At the r2SCAN+SOC level, Mg2Zn4Se5Te (P3, #143) shows an atomic volume of 25 Å³/atom.
According to r²SCAN, Ti2AgAl3 (Cmmm, #65) ((010) plane strained biaxially by +0.75%) has an atomic volume of 16 Å³/atom.
At the HSE12s level, HfGeSe4 (I41/a) (+2.4% uniaxial strain along [100]) shows an atomic volume of 23 Å³/atom.
According to HSE, Ga4NAs2Sb (I-42m, #121) (pressurized to 1 GPa) has an atomic volume of 20 Å³/atom.
At the DFT-LDA level, OsRuAs4 (P2/m) shows an atomic volume of 16 Å³/atom.
According to AM05, Sr2BaAl (P4mm) has an atomic volume of 41 Å³/atom.
At the r²SCAN level, PdAlTe4 (P-1) (remark: doubtful: this method may have relaxed the cell to another structure than the given one) shows an atomic volume of 27 Å³/atom.
According to MS-PBEl, Ti2Hf3CN4 (P-6m2, #187) has an atomic volume of 11 Å³/atom.
According to GGA-PBEsol, Ca3S2Se (P-3m1, #164) ((10-10) plane strained biaxially by -1.2%) has an atomic volume of 23 Å³/atom.
At the GGA-PBEsol level, K3OI (Pm-3m, #221) shows an atomic volume of 29 Å³/atom. In the lab, it shows a volume of 29.49 Å³/atom (diffraction).
At the HSE level, ordered Cd0.6Zn0.4S0.8Se0.2 (R3m, #160) (uniaxially strained by -1% along [11-20]) shows an atomic volume of 24 Å³/atom.
At the HSE level, ordered Zr0.5Hf1.5Ta (P4/mmm, #123) shows an atomic volume of 21 Å³/atom.
At the GGA-PBEsol level, Mg3Pd2PtGa3 (P-62m, #189) shows an atomic volume of 16 Å³/atom.
At the GGA-PBEsol level, ordered Zr0.75Ti0.25TaSi (I4mm, #107) shows an atomic volume of 17 Å³/atom.
According to r2SCAN+D3(BJ), AlTaO4 (I41md, #109) has an atomic volume of 10 Å³/atom. In experiments on AlTaO4 (C2/m), the volume is 11.73 Å³/atom (diffraction).
According to SevenNet-l3i5 (machine-learned potential), ZnNbF6 (P312, #149) (pressurized to 10 GPa) has an atomic volume of 12 Å³/atom.
At the r²SCAN level, La2ScInO6 (R-3, #148) shows an atomic volume of 14 Å³/atom.
At the PET-OMAD-S (machine-learned potential) level, Ti2GaGe3 (Amm2, #38) ((001) plane strained biaxially by +1.6%) shows an atomic volume of 16 Å³/atom.
According to r2SCAN+SOC, ZnAgIn (P4/nmm, #129) has an atomic volume of 19 Å³/atom.
According to MACE-MPA-0+D3(BJ) (machine-learned potential), VF5 (Cc, #9) (pressurized to 1 GPa) (remark: doubtful: it relaxed to a cell whose proportions differ from the given one's by over 8%) has an atomic volume of 17 Å³/atom. Experimentally, VF5 (Pnma) at ambient pressure has a volume of 14.16 Å³/atom (diffraction).
According to PET-OMAD-S+D3(BJ) (machine-learned potential), BaCa3ZnTe5 (Cm, #8) has an atomic volume of 30 Å³/atom.
According to PET-OMAD-S (machine-learned potential), Cu2ZnSnS4 (I-42m, #121) has an atomic volume of 19 Å³/atom. Experimentally, Cu2ZnSnS4 (I-4) has a volume of 20.02 Å³/atom (293 K, diffraction).
According to optPBE-vdW, ZrRhPdAg (Pmmm, #47) has an atomic volume of 17 Å³/atom.
At the HSE level, YLuSi2O7 (C2, #5) shows an atomic volume of 13 Å³/atom.
At the PET-MAD-S 1.6 (machine-learned potential) level, ZrSi2C3 (Pmm2) shows an atomic volume of 12 Å³/atom.
According to r2SCAN+D3(BJ), α-Sn (Fd-3m, #227) has an atomic volume of 35 Å³/atom. As measured, it has a volume of 34.19 Å³/atom (diffraction).
At the MACE-MPA-0 (machine-learned potential) level, YAgTe2 (P2/m, #10) shows an atomic volume of 32 Å³/atom.
According to HSE, CoSc3N (Pm-3m, #221) has an atomic volume of 17 Å³/atom.
At the DFT-LDA level, BaO (F-43m, #216) shows an atomic volume of 25 Å³/atom.
According to GGA-PBEsol, HgTl2PbCl4 (C2/m, #12) has an atomic volume of 29 Å³/atom.
At the GGA-PBEsol level, ErFe2Si2 (I4/mmm) (+2% biaxial strain in the (001) plane) shows an atomic volume of 15 Å³/atom.
According to rev-vdW-DF2, V6Pd2CuAu (Amm2) (-3% uniaxial strain along [001]) has an atomic volume of 14 Å³/atom.